Task: estimate the DFT (r2SCAN) result for a (010)-oriented surface of ordered Hf<sub>0.5</sub>Ti<sub>0.5</sub>Si (#11) (film 3.7 angstroms in thickness).
Answer: calculated band gap 0.00 eV

Task: estimate the DFT (PBE) result for a (010)-oriented surface of TiW<sub>4</sub> intermetallic (#69) (film 4.5 angstroms in thickness).
Answer: calculated band gap 0.00 eV

Task: estimate the PET-OMat-S (machine-learned potential) result for S substituting for Se (next to 3 W) in TaWSe4 (P-6m2) (1 in 16) (remark: doubtful: it includes the strain energy of another functional's geometry).
Answer: ΔE<sub>sub</sub> -0.31 eV

Task: estimate the DFT (LDA) result for a (11-20)-oriented surface of ordered Sc<sub>0.5</sub>Al<sub>0.5</sub>N (#156) (film 10.0 angstroms in thickness) (remark: doubtful: it includes the strain energy of another functional's geometry).
Answer: surface energy 1.68 J m⁻²

Task: estimate the DFT (PBE) result for the F<sub>i</sub><sup>×</sup> defect in ST12 Ge (24-atom simulation cell).
Answer: maximum host-atom displacement 0.744 Å

Task: estimate the PET-MAD-S 1.6 (machine-learned potential) result for tungsten carbide (W<sub>6</sub>C<sub>5</sub>) (#12) (remark: without LO-TO splitting).
Answer: highest Γ-point phonon frequency 735 cm⁻¹

Task: estimate the DFT (PBE) result for a neutral Se vacancy in TaWS3Se (P3m1) (24-atom cell).
Answer: N(E) within ~0.4 eV of E<sub>F</sub> 0.406 states/eV per atom

Task: estimate the PBE+D3(BJ) result for a neutral Sn-on-Te antisite in Sn2S2SeTe (P3m1) (under -0.75% of biaxial strain in the (0001) plane (on the ordered crystal's own axes), 24-atom cell).
Answer: average outward movement of the atoms coordinating the defect site -0.015 Å and maximum host-atom displacement 0.366 Å

Q: What does PET-OMAD-S (machine-learned potential) give for a (110)-oriented surface of Pb<sub>3</sub>S<sub>2</sub>Se (#139) (film 9.1 angstroms in thickness)?
A: The surface energy is 0.29 J m⁻².

Task: estimate the DFT (LDA) result for the V<sub>Mg</sub><sup>×</sup> defect (site 3 of 3) in magnesium zinc oxide (Mg<sub>5</sub>ZnO<sub>6</sub>) (#12) (24-atom simulation cell).
Answer: net spin magnetisation per cell 2 μB and maximum spin magnetic moment on a single atom 0.297 μB

Task: estimate the DFT (PBE) result for a neutral H interstitial in ScGaAl2N4 (Pm) (under +3% of biaxial strain in the (010) plane ({11-20} on the underlying hexagonal axes), 32-atom cell).
Answer: calculated largest eigenvalue gap in the neighborhood of the Fermi level 2.312 eV and calculated ε(lowest unoccupied) − ε(highest occupied) 0.000 eV

Q: What does MACE-MPA-0 (machine-learned potential) give for iron platinum antimonide (FePtSb) (#189)?
A: The atomic volume is 17.1 Å^3/atom.

Task: estimate the LAK result for a 2D form of ordered BiBr<sub>0.5</sub>ClI<sub>1.5</sub> (remark: doubtful).
Answer: electron affinity 3.82 eV

Task: estimate the PET-OMat-S (machine-learned potential) result for scandium aluminum indium nitride (ScAl<sub>2</sub>In<sub>3</sub>N<sub>6</sub>) (#10) (remark: doubtful: the cell and its end members may not have kept one structure).
Answer: enthalpy of mixing ΔH<sub>mix</sub> from the P2/m end members ScInN<sub>2</sub> and AlInN<sub>2</sub> 45.12 meV/atom

Experiment gives O2Ru (P42/mnm) a formation enthalpy of -305.1 kJ/mol (298 K, Kubaschewski thermochemical tables).
Q: What does DFT (PBEsol) give for modified-fluorite O<sub>2</sub>Ru?
A: The enthalpy of formation is -1.08 eV per atom.

Task: estimate the DFT (PBEsol) result for a 2D form of ordered In<sub>0.75</sub>Ga<sub>0.25</sub>Se<sub>0.375</sub>S<sub>0.625</sub> (remark: doubtful).
Answer: electron affinity 4.38 eV